First-principles data

crystal & space group & system & method & calculated Eg [eV] & measured \\
\hline
W2IrCo & Pmmm & - & HSE & 0.00 & - \\
Na₂RbKSe₂ & P4mm, no. 99 & - & GGA-PBEsol & 1.95 & - \\
Cs4Au2PAs & Amm2 & - & DSH & 1.88 & - \\
GaSb3Se4Te2 & R3m & +0.8% biaxial strain in the (0001) plane & HISS & 0.30 & - \\
PbSn₃CaS₅ & Imm2, no. 44 & - & HISS & 0.63 & - \\
AlB2N3 & I-4m2 & at 3 GPa & HSE & 4.66 & - \\
Pb4Cd2Se5Te & P-3m1 & +0.75% biaxial strain in the (0001) plane & r2SCAN+SOC & 0.28 & - \\
rhombohedral BN & - & under 1.5 GPa & GFN1-xTB (tight binding) & 4.03 & BN (3-layer polytype, R3m) at ambient pressure: optical gap 5.95 eV (8 K, micro-photoluminescence) \\
Ta2TiMo3 & P4/mmm & - & HSE & 0.00 & - \\
ZrSe2 & R-3m & +0.75% biaxial strain in the (0001) plane & HSE06+D3 & 1.04 & unstrained ZrSe2 (P-3m1): band gap 1.12 eV (single crystal, optical absorption) \\
CdAlAsSe & R3m & on the lattice of ZnAlAsSe & r²SCAN & 2.28 & - \\
ordered BeS₀.₅Te₀.₅ & I4̄2d, no. 122 & - & PBEsol+D3 & 3.67 & - \\
AlB2N2P & I-4m2 & -1.5% uniaxial strain along [110] & mBJ & 2.11 & - \\
TiO & P-62m & +4.5% biaxial strain in the (0001) plane, other dimensions held & HSE12 & 0.00 & - \\
L12-ordered Pt₃Co & - & applied [110]–[001] shear of +2.4% & HSE & 0.00 & - \\
ZnBa₂O₃ & Cmc2₁, no. 36 & - & PBE0 & 4.06 & - \\